Simulation summary

When ZnPbSn2P3Sb in P1 (+0.5% biaxial strain in the (100) plane) is calculated with SOGGA11-X, the calculated lowest direct bandgap is 2.545 eV.

When NaAlSnO₄ in I4̄, tetragonal is calculated with HSEsol, the calculated lowest direct bandgap is 4.973 eV.

When Mg₄S₂SeTe in R3m, rhombohedral is calculated with DFT-HSE06, the calculated lowest direct bandgap is 2.242 eV and the hole effective mass (harmonic mean over directions) is 0.470 m₀.

When Al₆As₅Sb in C222, orthorhombic (under an applied pressure of 3 GPa) is calculated with mBJ, the calculated lowest direct bandgap is 1.852 eV.

When CaGeO3 perovskite in Pnma is calculated with evGW0@PBEsol, the calculated lowest direct bandgap is 4.437 eV.

When Zn₂SnGeP₄ in I4̄, tetragonal (+3.6% shear, axes [100] and [001]) is calculated with DFT-HSE06, the calculated lowest direct bandgap is 1.837 eV.

We ran DD-r2SCANH on NaF₃ in R3̄m, rhombohedral and found that its calculated lowest direct bandgap is 6.796 eV.

We ran DFT-HSE06 on Cu₂InGaSe₂S₂ in Fmm2, orthorhombic (uniaxial [010] strain of -1.5%) and found that its calculated lowest direct bandgap is 1.151 eV. When Cu2InGaSe2S2 (alloy, I-42d) is measured, the band gap is 1.56 eV (nanostructure, 295 K, optical absorption).

When CaLaAgSeTe₂ in Cmcm, orthorhombic (keeping the SrLaAgSeTe₂ lattice) is calculated with DFT (LDA), the calculated lowest direct bandgap is 1.077 eV.

We ran DFT-HSE06 on La₂Pd₂O₅ in P4₂/m, tetragonal (+4.5% shear, axes [001] and [110]) and found that its calculated lowest direct bandgap is 2.968 eV.

We ran DFT (LDA) on FrNa₂AsTe₄ in I4̄2m, tetragonal (remark: doubtful: the gap is so narrow that the bands may be crossed or inverted) and found that its calculated lowest direct bandgap is 0.066 eV.

When GeGaSbSe in P3m1, trigonal is calculated with TPSSh, the calculated lowest direct bandgap is 0.786 eV.

When NaZnP in P4/nmm, tetragonal is calculated with rSCAN, the calculated lowest direct bandgap is 1.210 eV.

When Sr₂Ca₄TeSe₅ in C2, monoclinic (+1.12% shear, axes [100] and [010]) is calculated with DFT-HSE06, the calculated lowest direct bandgap is 3.385 eV, the energy difference ΔE with respect to the unstrained lattice is 0.335 meV/atom and the shear stress component is 0.333 GPa.

We ran DFT-HSE06 on MgAuO₂ in C2/m, monoclinic and found that its calculated lowest direct bandgap is 1.952 eV.

We ran DFT-PBEsol on CsTl₂InBr₄ in P2/m, monoclinic (keeping the RbTl₂InBr₄ lattice) and found that its calculated lowest direct bandgap is 1.776 eV.

We ran HSE06+D3 on AsSeCl in P3m1, trigonal (ε_biax = +3% in the (0001) plane, all other strains zero) and found that its calculated lowest direct bandgap is 1.808 eV, its energy difference ΔE with respect to the unstrained lattice is 14.21 meV/atom and its mean in-plane stress σ_∥ (positive = tensile) is 2.976 GPa.

We ran DFT-HSE06 on RhGaS in Pmn2₁, orthorhombic and found that its calculated lowest direct bandgap is 1.090 eV, its hole effective mass (harmonic mean over directions) is 0.434 m₀, its Hill-averaged shear modulus G_H is 71.41 GPa, its Young's modulus (Voigt–Reuss–Hill average) is 179.8 GPa, its ν_H is 0.259 and its speed of sound (longitudinal, polycrystalline) is 5.580 km s⁻¹.

When Y₃AgO₆ in P2/m, monoclinic (keeping the La₃AgO₆ lattice) is calculated with DFT-PBEsol, the calculated lowest direct bandgap is 0.767 eV.

We ran SG4 on ordered Mg₀.₂Cd₀.₈Te in R3m, rhombohedral (uniaxial [11̄00] strain of +1.5%) and found that its calculated lowest direct bandgap is 0.878 eV.

When ordered Mg₀.₅Zn₀.₅S in R3m, rhombohedral ((0001) in-plane biaxial strain of -4.5%) is calculated with DSH, the calculated lowest direct bandgap is 4.406 eV.

We ran DFT-r2SCAN on NaLiAg₂HfS₄ in P4̄2m, tetragonal ((001) in-plane biaxial strain of -2%) and found that its calculated lowest direct bandgap is 2.919 eV.

When chalcopyrite AgAlS₂ is calculated with MN15-L, the calculated lowest direct bandgap is 2.861 eV. As measured, AgAlS2 (I-42d) has a band gap of 3.13 eV (single crystal, room-temperature gap).

When Na₂SnF₆ in P3̄1m, trigonal is calculated with DFT-HSE06, the calculated lowest direct bandgap is 7.795 eV.